compound & symmetry & case & theory & remark & result & expt. \\
\hline
rock-salt PbSe & Fm-3m & at 1.5 GPa & PBEsol & doubtful: the gap is so narrow that the bands may be crossed or inverted & calculated min. direct gap 0.078 eV & PbSe (rocksalt, Fm-3m) at ambient pressure: smallest direct gap 0.29 eV (300 K, direct) \\
Co$_3$Ti$_3$Ge$_2$Si & P$\bar{6}$2m, #189 & biaxial ε$_∥$ = +1%, (0001) plane & SCAN & - & magnetic moment 0.40 μB/atom & - \\
GeSi5C5Sn & P3m1 & -1.2% biaxial strain in the (0001) plane & rev-vdW-DF2 & - & ε$_⊥$ (normal to the (0001) plane) 0.156 % & - \\
cubic AlP & - & - & PBE & without LO-TO splitting & maximum zone-center phonon frequency (no LO-TO splitting) 428 cm⁻¹ & zone-centre TO phonon 439 cm⁻¹ (sphalerite, 298 K) \\
ordered Hf$_{0.25}$Zr$_{0.75}$O$_2$ & C222, #21 & (100) biaxial strain, ε$_∥$ = +3%, ε$_⊥$ = 0 & LDA & doubtful & harmonic mean of the directional hole effective masses 1.248 m_0 & - \\
β-cristobalite SiO$_2$ & Fd$\bar{3}$m, #227 & biaxial ε$_∥$ = +0.5%, (111) plane & WC & - & calculated min. direct gap 5.534 eV & unstrained SiO2 (P42/mnm): optical gap 8.75 eV (single crystal, 290 K, optical absorption threshold) \\
ReO3-type AlF$_3$ & - & biaxial ε$_∥$ = -1%, (001) plane & PET-MAD-S 1.6 (machine-learned potential) & - & cell volume per atom 11.4 Å³/atom & unstrained AlF3 (R-3c): volume 10.90 Å³/atom (diffraction) \\
Ti3Ag & Pm-3m & - & PBEsol & - & cell volume per atom 16.4 Å³/atom & Ti3Ag (P4/mmm): volume 17.31 Å³/atom (diffraction) \\
MoSiC2 & P3m1 & +0.8% biaxial strain in the (0001) plane & PBE & - & lowest zone-center optical phonon frequency (negative if imaginary) 159.5 cm⁻¹ & - \\
AlB$_5$Sb$_6$ & P$\bar{6}$2m, #189 & - & LDA & - & near-Fermi-level density of states (DOS, window half-width ≈ 0.4 eV) 0.132 states/eV per atom & - \\
Li2SnMoO6 & R3 & - & PBE & doubtful: it includes the strain energy of another functional's geometry & E$_f$ -1.86 eV atom⁻¹ & - \\
defect chalcopyrite Ga$_2$CdS$_4$ & - & - & PBEsol & - & E$_f$ -0.71 eV atom⁻¹ & - \\
Co$_2$Fe$_3$V$_3$ & P$\bar{4}$m2, #115 & biaxial ε$_∥$ = -0.5%, (001) plane & r2SCAN & doubtful & near-Fermi-level density of states (DOS, window half-width ≈ 0.2 eV) 0.387 states/eV per atom; near-E$_F$ spin polarization 39.35 %; highest spin magnetic moment among all atomic sites 2.761 μB & - \\
WSr$_2$TeO$_8$ & I$\bar{4}$, #82 & - & PBEsol & doubtful & harmonic mean of the directional hole effective masses 3.116 m_0 & - \\
ReNbSe$_2$Te$_2$ & P2/m, #10 & - & rev-vdW-DF2 & - & cell volume per atom 22.8 Å³/atom & - \\
L12 Cu$_3$Au & - & - & r2SCAN & - & near-Fermi-level density of states (DOS, window half-width ≈ 0.2 eV) 0.251 states/eV per atom & - \\
HfSiO$_4$ & I4$_1$md, #109 & - & LDA & doubtful: it includes the strain energy of another functional's geometry & E$_f$ -3.28 eV atom⁻¹ & HfSiO4 (hafnon (zircon structure), I41/amd): formation enthalpy -2050.6 kJ/mol, or -3.5422 eV/atom (298 K, drop solution calorimetry) \\
ZrHfCN & P4/mmm, #123 & 4.5 GPa & PET-MAD-S 1.6 (machine-learned potential) & - & cell volume per atom 12.1 Å³/atom & - \\
Ge$_2$Sb$_2$Te$_5$ & P$\bar{1}$, #2 & - & PBEsol & - & mass per unit volume 6.341 g/cm³ & Ge2Sb2Te5 (phase not stated): density 6.15 g/cm³ (approximate) \\
tetrataenite (FeNi) & - & biaxial ε$_∥$ = -1.5%, (100) plane & WC & - & near-Fermi-level density of states (DOS, window half-width ≈ 0.2 eV) 0.650 states/eV per atom; ⟨v$_F$⟩ 4.471 10⁵ m/s; near-E$_F$ spin polarization -20.45 %; highest spin magnetic moment among all atomic sites 2.481 μB & unstrained Fe0.5Ni0.5 (alloy, Fm-3m): ordered moment 2.6 μB (for Fe, neutron diffraction and magnetometry) \\
CoCuBaAs$_2$ & I$\bar{4}$m2, #119 & - & MACE-MPA-0 (machine-learned potential) & - & cell volume per atom 20.9 Å³/atom & - \\
MgGeO$_3$ & R$\bar{3}$, #148 & using the MgTiO$_3$ cell parameters & PBE & doubtful & harmonic mean of the directional hole effective masses 2.296 m_0 & - \\
rock-salt CsI & - & biaxial ε$_∥$ = +1%, (111) plane & PBEsol & - & lattice parameter a 7.649 Å; mass per unit volume 3.858 g/cm³; average nearest-neighbour interatomic distance 3.824 Å; shortest Cs–neighbor distance in the first coordination shell 3.824 Å; longest Cs–neighbour distance in the first coordination sphere 3.824 Å; ε$_⊥$ (normal to the (111) plane) -1.367 % & unstrained CsI (CsCl type, Pm-3m): density 4.51 g/cm³; unstrained CsI (β, rock-salt, Fm-3m): a = 7.66 Å \\
MnCdSeTe & R3m, #160 & uniaxial strain ∥ [0001]: +1% & LDA & not the ground state & highest spin magnetic moment among all atomic sites 4.719 μB; strain energy 0.470 meV per atom; uniaxial stress σ (positive in tension) 0.535 GPa & - \\